PBEsol gives a (001) slab of orthorhombic Co2Cu3 (#71) (film thickness 6.1 Å) a magnetization M of 0.66 μB per atom.

PBEsol gives a (001) slab of monoclinic CoPtAl2 (#4) (film thickness 4.7 Å) a magnetization M of 0.21 μB per atom.

Experimentally, LaCrGe3 (P63/mmc) has a saturation moment per atom of 0.24 μB (hexagonal, magnetization). LDA predicts that hexagonal LaCrGe3 (#194) has a magnetization M of 0.24 μB per atom.

PBEsol predicts that a (100) slab of ordered TiSi0.5Ge0.5 (around 7 Å in thickness, indices relative to the ordered structure's axes, outermost Ti exchanged for V) has a magnetization M of 0.27 μB per atom.

PBEsol predicts that orthorhombic FeCoNi2 (#47) has a magnetization M of 0.71 μB per atom.

rSCAN gives a (001) slab of FeCo3 (~8 Å slab cut parallel to the {111} planes of the cubic parent structure) a magnetization M of 2.03 μB per atom.

r2SCAN gives a two-dimensional (2D) nanosheet of NiGaS2Cl2 a magnetization M of 0.03 μB per atom.

r²SCAN+rVV10 gives rhombohedral Ga3FeO6 (#146) a magnetization M of 0.50 μB per atom.

PBE+U gives the (100) surface of Sr2CoReO6 (I4/m) (8.4 Å film) (remark: not the ground state; doubtful) a magnetization M of 0.27 μB per atom.

optB88-vdW gives a (10-10) slab of trigonal Mn3FeTe4 (#164) (film thickness 7.1 Å) a magnetization M of 1.61 μB per atom.

PBE gives a (111) slab of fcc nickel (film thickness 8.1 Å) a magnetization M of 0.68 μB per atom.

optB88-vdW predicts that a (001) slab of alpha-elemental iron (film thickness 8.4 Å) has a magnetization M of 2.47 μB per atom.

revPBE gives a (110) slab of tetragonal FeCoO2 (#123) (film thickness 6.3 Å) (remark: not the ground state) a magnetization M of 1.74 μB per atom.

PBE predicts that Co3Pd (Imm2) has a magnetization M of 1.39 μB per atom.

PBE gives a (001) slab of monoclinic MoCrSiGe (#4) (film thickness 9.7 Å) a magnetization M of 0.30 μB per atom.

PBE gives a (100) slab of monoclinic NiFe (#12) (film thickness 12.3 Å) a magnetization M of 1.66 μB per atom.

PBE predicts that cubic Fe4AlGeO8 (#216) has a magnetization M of 1.21 μB per atom.

PBE predicts that the (11-20) surface of CoCu (P-6m2) (6.2 Å film) has a magnetization M of 0.86 μB per atom.

LDA gives a (10-10) slab of palladium (thickness ≈ 9 Å, Co substituted for the outermost Pd) a magnetization M of 1.09 μB per atom.

rSCAN predicts that a two-dimensional (2D) nanosheet of CdMnCl4 has a magnetization M of 0.83 μB per atom.

When CdCr2Se4 (Fd-3m) is measured, the saturation moment per atom is 0.86 μB (spinel, 4.2 K). r²SCAN0 predicts that spinel cadmium selenochromite has a magnetization M of 0.86 μB per atom.

LDA predicts that a (0001) slab of hexagonal Mn3Sn (#194) (film thickness 6.5 Å) has a magnetization M of 2.21 μB per atom.

r2SCAN predicts that a (001) slab of rutile-type chromium(IV) oxide (film thickness 7.2 Å) has a magnetization M of 0.67 μB per atom.

r2SCAN gives a (100) slab of PbFCl-type samarium oxide chloride (film thickness 3.9 Å) a magnetization M of 1.67 μB per atom.